Within PBE, Ca₂TiRuO₆ (space group I4/m) (on the lattice of Sr2TiRuO6) is found to have a net magnetic moment of 0.20 μB/atom.
fcc Co was studied in r2SCAN, where its volume equals 10.9 Å³/atom. Measurements on it find a volume of 11.17 Å³/atom (diffraction).
Within MACE-MPA-0 (machine-learned potential), LaNiZn₂ (space group Cmmm) is found to have a formation energy of -0.37 eV/atom.
Ta₃SbS₁₀ (space group Pmm2) was studied in PBEsol, where its formation energy equals -0.44 eV/atom.
TiWRh₂ (space group P4/mmm) (+1.6% biaxial strain in the (001) plane) was studied in PBEsol, where its volume equals 14.7 Å³/atom.
LuSc₂N₃ (space group Immm) (+0.8% uniaxial strain along [001]) was studied in PBE (remark: without LO-TO splitting), where its highest zone-center phonon frequency equals 537 cm-1.
Within Stillinger-Weber (force field), zinc blende HgSe (space group F-43m) (-2.4% biaxial strain in the (111) plane) is found to have a volume of 27.4 Å³/atom. In the lab, unstrained HgSe (F-43m) shows a volume of 28.15 Å³/atom (diffraction).
Within GFN1-xTB (tight binding), ordered Si₀.₅Ge₀.₅ (space group Pmma) (at 6 GPa) is found to have a volume of 21.7 Å³/atom.
Within PBEsol, GaAlN2 (space group P3m1) (P3m1 order with 50% unlike pairs) is found to have a volume of 10.9 Å³/atom.
ordered Mg₀.₅Cd₀.₅CuO₂ (space group Pm) was studied in PBE (remark: doubtful: the cell isn't fully relaxed), where its volume equals 13.1 Å³/atom.
Within r2SCAN, rutile (TiO₂) (+0.75% uniaxial strain along [001]) is found to have a calculated band gap of 2.22 eV. In the lab, unstrained TiO2 (rutile, P42/mnm) shows a band gap of 3.0 eV.
Within LDA, Ti₅NiBSi₂ (space group Amm2) (+2% biaxial strain in the (001) plane) is found to have a density of states within about 0.2 eV of the Fermi level of 0.952 states/eV per atom.
Within r2SCAN, TiNbN₂ (space group P-6m2) is found to have a net magnetic moment of 0.24 μB/atom.
Ti₃Bi (space group P6₃/mmc) (-2% biaxial strain in the (0001) plane) was studied in PBE, where its density of states within about 0.2 eV of the Fermi level equals 1.569 states/eV per atom, its energy relative to the unstrained cell equals 9.393 meV/atom and its mean in-plane stress, positive in tension equals -4.114 GPa.
Within PBE+D3(BJ), Mo2Se3Te (space group P3m1) (-2.4% uniaxial strain along [11-20]) is found to have an energy relative to the unstrained cell of 6.698 meV/atom and a uniaxial stress, positive in tension of -4.340 GPa.
NbWS₄ (space group Cm) (-4.5% uniaxial strain along [010]) was studied in rev-vdW-DF2, where its density of states within about 0.2 eV of the Fermi level equals 0.522 states/eV per atom, its energy relative to the unstrained cell equals 26.36 meV/atom and its uniaxial stress, positive in tension equals -10.36 GPa.
Within LDA, K₂SnCl₆ (space group Fm-3m) (+2.4% uniaxial strain along [110], other dimensions held) (remark: doubtful) is found to have a hole mass (harmonic mean over directions) of 1.158 m_e.
Within LDA, a two-dimensional (2D) nanosheet of Sb₂STe₂ (+1.5% biaxial strain in its plane) is found to have an energy relative to the unstrained cell of 3.416 meV/atom and a mean in-plane stress, positive in tension of 1.251 N/m.
InBi (space group Pm-3m) was studied in LDA, where its density of states within about 0.2 eV of the Fermi level equals 0.577 states/eV per atom and its mean Fermi velocity equals 11.13 10⁵ m/s.
C40 NbSi₂ (space group P6₄22) (+3% uniaxial strain along [1-100], other dimensions held) was studied in PBEsol, where its calculated band gap equals 0.00 eV. When unstrained NbSi2 (P6222) is measured, the band gap is 0 eV (a metal, no gap).
Co4N (space group P-43m) was studied in revTPSS, where its density of states within about 0.2 eV of the Fermi level equals 1.121 states/eV per atom, its spin polarisation near the Fermi level equals -38.52 % and its largest spin moment on one atom equals 1.175 μB. Experimentally, Co4N (Pm-3m) has an ordered moment of 1.75 μB (film, for Co, 17 K, polarised neutron reflectivity at 0.5 T).
Within PBE, CoNiF₄ (space group Cmmm) (+3.6% biaxial strain in the (001) plane, other dimensions held) is found to have a largest spin moment on one atom of 2.536 μB and a mean in-plane stress, positive in tension of 6.182 GPa.
RuTaO₄ (space group Cmmm) was studied in PBEsol, where its formation energy equals -1.98 eV/atom.
Ag₄PdNiSn₂ (space group P-4m2) (+1.5% shear strain between [001] and [110]) was studied in PBE (remark: doubtful), where its density of states at the Fermi level equals 0.451 states/eV per atom.
Ga3AlO6 (space group Cm) (at 10 GPa) was studied in GFN1-xTB (tight binding), where its volume equals 10.3 Å³/atom.
Within rVV10, WMoSe4 (space group P-6m2) is found to have a calculated smallest direct gap of 1.179 eV. Experimentally, WMoSe4 (alloy, P63/mmc) has a smallest direct gap of 1.6 eV (80 K, reflectance).
Within PBEsol, Ti₇C₂N₅ (space group C2/m) (C2/m order with 48% unlike pairs) is found to have a density of 5.361 g/cm³, a mean distance to the nearest neighbour of 2.104 Å, a lattice constant a of 9.478 Å, a lattice constant b of 4.226 Å, a lattice constant c of 6.705 Å and a β of the conventional cell of 98.16 °.
Within r2SCAN, NaBeSb (space group P6₃/mmc) (-1.6% biaxial strain in the (0001) plane) (remark: without LO-TO splitting) is found to have a highest zone-center phonon frequency of 569 cm-1.
willemite-II Si₃N₄ was studied in GFN1-xTB (tight binding), where its calculated smallest direct gap equals 4.871 eV. When Si3N4 (γ, spinel, Fd-3m) is measured, the band gap is 5.05 eV.
Within PBE, HfSnO4 (space group P-4m2) (on the lattice of HfTiO4) is found to have a mean distance to the nearest neighbour of 2.030 Å and a mean distance from the Sn site to its 4 nearest neighbours of 2.031 Å.
ordered Hf₀.₅Zr₁.₅NbN₃ (space group P3m1) was studied in PET-OMat-S (machine-learned potential), where its lowest optical phonon at the zone centre (negative if imaginary) equals 78.21 cm⁻¹.
InGa₅P₃As₃ (space group Pm) (-1.5% uniaxial strain along [100]) was studied in HSE06@PBE, where its calculated band gap equals 1.61 eV.